Computed values

r²SCAN+D4 predicts that C2HCl5 (space group Pnma) (+2.4% uniaxial strain along [001], other dimensions held) has a calculated E_g^dir of 4.903 eV.

MGGAC gives monoclinic Sr2BiSbO4BrCl (space group Pm) (P = 8 GPa) a calculated E_g^dir of 4.387 eV.

HSE06+D3(BJ) gives C4H10N12O8 (space group C2/c) (at 3 GPa) a calculated E_g^dir of 4.469 eV and an orientationally averaged effective hole mass (harmonic average) of 1.866 m_e.

vdW-DF predicts that trigonal KAgPtF6 (space group P312) (ε_biax = -1% in the (0001) plane) has a calculated E_g^dir of 2.091 eV.

WC gives an ultrathin sheet of CdSn5O6 (isotropic in-plane strain of -1.6%) a calculated E_g^dir of 1.398 eV.

evGW0@r²SCAN gives YSc4GaN6 (space group P3m1) a calculated E_g^dir of 2.156 eV.

HSE06 gives SrPb2Te3 (space group P-3m1) a calculated E_g^dir of 1.724 eV and a 50th-percentile optical transition energy of 3.376 eV.

B3PW91 gives trigonal Ga4Al4Se7S (space group P3m1) (P = 1.5 GPa) a calculated E_g^dir of 2.354 eV.

HSE06+D3 predicts that trigonal Mg2Sc2S3Te2 (space group P-3m1) (cell parameters taken from Mg2Al2S3Te2) has a calculated E_g^dir of 2.393 eV.

HSE12 gives cubic LiNbIrIn (space group F-43m) a calculated E_g^dir of 1.830 eV and an orientationally averaged effective hole mass (harmonic average) of 0.300 m_e.

DD-r²SCANH predicts that tetragonal RbNa2ReO4 (space group I-4) has a calculated E_g^dir of 4.680 eV.

HSE06 gives orthorhombic Cs2Tl2NiPdSe4 (space group Pmm2) a calculated E_g^dir of 1.289 eV.

HSE06 predicts that cubic perovskite AgTaO3 (cell parameters taken from KTaO3) has a calculated E_g^dir of 3.740 eV, an orientationally averaged effective hole mass (harmonic average) of 1.492 m_e, a shear modulus (VRH average) of 101.2 GPa, an isotropic Young's modulus in the Voigt–Reuss–Hill (VRH) scheme of 260.9 GPa, a stiffness matrix element C11 of 421.5 GPa and a stiffness matrix element C12 of 97.56 GPa.

evGW0@PBEsol predicts that Co4P4Se3S (space group R3) has a calculated E_g^dir of 1.550 eV.

HSE06 predicts that triclinic In5AlAs2P4 (space group P1) (ε_biax = +1% in the (010) plane) has a calculated E_g^dir of 1.385 eV, an orientationally averaged effective hole mass (harmonic average) of 0.223 m_e, a strain energy per atom of 1.845 meV/atom and a mean in-plane normal stress in the tension-positive convention of 1.149 GPa.

When SiC (3C, F-43m) is measured, the smallest direct gap is 6.0 eV (298 K). HSE06 gives orthorhombic SiC (space group Pnnm) a calculated E_g^dir of 1.888 eV.

r²SCAN+D3(BJ) predicts that monoclinic C4H5ClN2O4 (space group P21/c) (P = 4.5 GPa) has a calculated E_g^dir of 3.556 eV.

PBEsol+D3 gives a sheet of Sb2S3 (+1.6% uniaxial strain along a shortest lattice vector, other dimensions held) a calculated E_g^dir of 1.311 eV.

HSE06 gives BaSrTi2Sn4O12 (space group I4mm) (-1% biaxial strain in the (001) plane) a calculated E_g^dir of 3.199 eV.

HSE06 predicts that monoclinic Pb6STe5 (space group C2/m) has a calculated E_g^dir of 1.146 eV.

GW (G0W0 from HSE06) predicts that trigonal GaSiO3 (space group P-31m) has a calculated E_g^dir of 7.041 eV.

As measured, TaNO (P21/c) at ambient pressure has a smallest direct gap of 2.67 eV (powder, optical). HSE06 predicts that baddeleyite-type TaNO (P = 20 GPa) has a calculated E_g^dir of 3.285 eV.

PBEsol+D3(BJ) predicts that trigonal CaBeNH (space group P3m1) has a calculated E_g^dir of 2.320 eV.

r2SCAN predicts that Sc6WO12 (space group R-3) has a calculated E_g^dir of 3.710 eV.